formula; space group; case; method; remark; result; experimental value
CoAlCl₆; -; neutral cobalt monovacancy in a sheet, 32-atom host supercell; HSE06 hybrid DFT; -; electron affinity (EA) 7.77 eV; -
γ-Ni₂SiO₄; -; phosphorus atom occupying a silicon lattice site, substitution level 1/8; r2SCAN+rVV10; -; "calculated largest gap near EF 2.156 eV; calculated gap between the highest occupied and lowest unoccupied levels 0.000 eV"; -
tetragonal NbFe₂Pd₉; P4/mmm; neutral boron interstitial, 48-atom host supercell, chemical potentials taken from the elemental phases; DFT (PBEsol); not the ground state; energy of formation 0.01 eV; -
AuAg4CuSn4; Pm; -; WC; -; density of states within about 0.4 eV of the Fermi energy 0.328 states/eV per atom; -
tetragonal CeRu₂P₂; I4/mmm; (100) slab, slab thickness = 8.0 Å; r2SCAN meta-GGA; -; "⟨dNN⟩ 2.420 Å; slab thickness d between the centres of the outermost atoms 6.825 Å; shortest interatomic distance d_min 2.271 Å"; -
orthorhombic CoNiSi; Pnma; -; r2SCAN meta-GGA; -; "lattice parameter a 4.924 Å; cell length b 3.650 Å; c-axis length 6.988 Å"; a = 4.964 Å (powder, Guinier X-ray diffraction, on the paper's own axes)
tetragonal Sc₂CoAl₈; P4/mmm; neutral carbon interstitial, 33-atom host supercell; r2SCAN meta-GGA; -; density of states within about 0.4 eV of the Fermi energy 0.288 states/eV per atom; -
V3N2; R-3c; (0001) surface, 9.4 Å film; OFR2; doubtful: it includes the strain energy of another functional's geometry; E_surf 2.88 J m⁻²; -
Ir2ZnGa; P4/mmm; (110) surface, 12.7 Å film; HSE06 hybrid DFT; -; calculated energy gap 0.00 eV; -
Ce2InGe2; P4/mbm; -; MACE-MPA-0 (machine-learned potential); -; ΔHf -0.65 eV/atom; -
monoclinic TaNbWMo₃; P2₁/m; -; SevenNet-l3i5 (machine-learned potential); without LO-TO splitting; maximum zone-center phonon frequency (no LO-TO splitting) 212 cm^-1; -
cubic Ba₂CdTeO₆; Fm3̄m; (110) slab, slab thickness = 8.8 Å; MACE-MPA-0 (machine-learned potential); -; E_surf 0.91 J m⁻²; -
tetragonal YNi₄Sb₂; P4₂/mnm; (100) slab, slab thickness = 11.1 Å; r2SCAN+rVV10; doubtful: the cells may differ in a second way, such as a distortion that only some of them made, so their differences needn't come from the stated change; density of states within about 0.2 eV of the Fermi energy 0.852 states/eV per atom; -
monoclinic PtPdZn₄; C2/m; (100) slab, slab thickness = 16.2 Å; DFT (PBEsol); -; workfunction 3.97 eV; -
Cu3Sn; P63/mmc; (11-20) surface, 11.0 Å film; DFT (PBEsol); -; density of states within about 0.2 eV of the Fermi energy 0.373 states/eV per atom; -
L12 TaCo₃; -; gold atom occupying a cobalt lattice site, substitution level 1/24; r2SCAN+rVV10; -; density of states within about 0.4 eV of the Fermi energy 0.783 states/eV per atom; -
tetragonal Nb₅Mo₄Co; P4/mmm; (110) slab, slab thickness = 6.8 Å; r2SCAN meta-GGA; -; E_surf 2.60 J m⁻²; -
KCuTe; P-6m2; (11-20) surface, 6.6 Å film; DFT (PBEsol); -; E_surf 0.39 J m⁻²; -
tetragonal SiGe₄C₃; I4̄2m; -; DFT (PBEsol); -; "G_VRH 107.8 GPa; Young's modulus E in the Hill approximation 259.4 GPa; C11 252.3 GPa; C12 91.12 GPa; C13 95.23 GPa; C33 245.0 GPa"; -
trigonal LaGa₂Si₂; P3̄m1; arsenic atom occupying a silicon lattice site, substitution level 1/18; vdW-DF3-opt2; -; density of states within about 0.4 eV of the Fermi energy 0.395 states/eV per atom; -
cubic Ba₄ScNb₃O₁₂; Im3̄m; neutral native oxygen interstitial, 40-atom host supercell, chemical potentials taken from the elemental phases; DFT (PBEsol); -; energy of formation -1.16 eV; -
bcc Sr; -; -; r2SCAN meta-GGA; -; "lattice parameter a 4.812 Å; crystal density 2.612 g/cm3; ⟨dNN⟩ 4.167 Å; shortest interatomic distance d_min 4.167 Å"; a = 4.85 Å (γ, cI2), density 2.52 g/cm³ (γ, bcc, high-temperature phase, actual measurement temperature unclear)
tetragonal Fe₂PtNiN; P4/mmm; ruthenium atom occupying an iron lattice site, substitution level 1/12; BEEF-vdW; doubtful: it includes the strain energy of another functional's geometry; substitution energy 1.15 eV; -
monoclinic Sn₅Se₅S; C2/m; -; PET-OMAD-S (machine-learned potential); -; ΔHf -0.41 eV/atom; -
tetragonal Nb₂CrRu; P4/mmm; (110) slab, slab thickness = 6.6 Å; DFT (PBEsol); -; "density of states within about 0.2 eV of the Fermi energy 1.057 states/eV per atom; spin polarization near the Fermi level -24.85 %; largest atomic spin magnetic moment 1.519 μB"; -
TlNbOBr4; C2; sheet, 1 layer; optB88-vdW; -; directional harmonic mean hole mass ⟨1/mh*⟩⁻¹ 0.621 m_e; -
PbC2N2S2; C2/c; neutral N vacancy, 28-atom cell, from the pure elements; HSE06 hybrid DFT; -; energy of formation 2.70 eV; -
D024 ZrPd₃; P6₃/mmc; (101̄1) slab, slab thickness = 9.7 Å; OFR2; doubtful: it includes the strain energy of another functional's geometry; E_surf 2.26 J m⁻²; -
tetragonal Ti₃Fe₄Ga; P4/mmm; (110) slab, slab thickness = 10.3 Å; SOGGA; -; net spin moment 0.25 μ_B/atom; -
Mo2SSeTe2; -; neutral Mo vacancy (next to 1 S, 2 Se and 3 Te) in a sheet, 36-atom cell; r2SCAN+D3(BJ); doubtful; VBM depth below vacuum 5.02 eV; -
tetragonal Ba₂HfS₂Se₂; I4/mmm; (001) slab, slab thickness = 16.2 Å; HSE06 hybrid DFT; -; E_surf 0.27 J m⁻²; -
tetragonal TiMoCu; P4/nmm; -; DFT (PBEsol); -; density of states within about 0.4 eV of the Fermi energy 0.575 states/eV per atom; -